optB88-vdW predicts that Mn6AlGaC2 in Fm-3m (+1.6% uniaxial strain along [111]) has a net magnetization of 0.8 μB per atom.
r2SCAN predicts that CuCr2Se4 in Fd-3m has a net magnetization of 0.7 μB per atom. When it is measured, the saturation moment per atom is 0.706 μB (spinel, 4 K).
revPBE gives layered perovskite SRO214 ((001) in-plane biaxial strain of -1.6%) a net magnetization of 0.0 μB per atom.
PBE+U gives Ag2PtV3O8 in Cmc2_1 a net magnetization of 0.4 μB per atom.
PBEsol predicts that In2MnFeO6 in P-6m2 has a net magnetization of 0.9 μB per atom.
WC predicts that L10 NiFe in P4/mmm ((001) in-plane biaxial strain of +1%) has a net magnetization of 1.6 μB per atom. Measurements on unstrained Fe0.5Ni0.5 (alloy, Fm-3m) find a saturation moment per atom of 1.69 μB (experimental value quoted from Swartzendruber et al.).
PBE+D3(BJ) predicts that VTeClBr in Imm2 has a net magnetization of 0.4 μB per atom.
PBEsol gives MoCo in R-3m ((0001) in-plane biaxial strain of +1.5%) a net magnetization of 0.0 μB per atom.
HSE06 gives a sheet of Mg2FeO6 a net magnetization of 0.0 μB per atom.
PBE+U predicts that K2CoTe2O6 in C2/m has a net magnetization of 0.0 μB per atom.
PBEsol gives Fe3CoPt4 in C2/m (+1% uniaxial strain along [001], other dimensions held) a net magnetization of 1.5 μB per atom.
LDA gives an atomically thin sheet of FeGaO2Br2 (lattice parameters set to FeGaO2Cl2 values) a net magnetization of 0.0 μB per atom.
PBE+U gives Li2MnOF4 in Cmc21 a net magnetization of 0.4 μB per atom.
PBE predicts that V7Fe6 in R-3m (lattice parameters set to Ta7Fe6 values) (remark: doubtful) has a net magnetization of 0.6 μB per atom.
PBEsol gives Ti4Co5Ni in P4/mmm a net magnetization of 0.1 μB per atom.
PBE+U gives CaMn3O7 in R-3 a net magnetization of 0.8 μB per atom.
PBE predicts that lithium nickelate in C2/m ((100) in-plane biaxial strain of +1.5%) has a net magnetization of 0.2 μB per atom.
r2SCAN gives SbNi6PO12 in F-43m a net magnetization of 0.5 μB per atom.
PBEsol gives MnCdCu4Si2Se8 in Pm a net magnetization of 0.3 μB per atom.
PBE gives Sc2Mn3Si in P6_3/mmc a net magnetization of 0.0 μB per atom.
PBE predicts that C15 TaCo2 in Fd-3m (+3.6% uniaxial deformation along [001]) has a net magnetization of 0.3 μB per atom.
PBEsol gives Co3Au3Sn2 in Pmm2 a net magnetization of 0.5 μB per atom.
PBEsol predicts that CoNi2Ru in P3m1 has a net magnetization of 0.6 μB per atom.
PBE gives HgFeAl4Se8 in F-43m (on the lattice of HgFeAl4S8) a net magnetization of 0.3 μB per atom.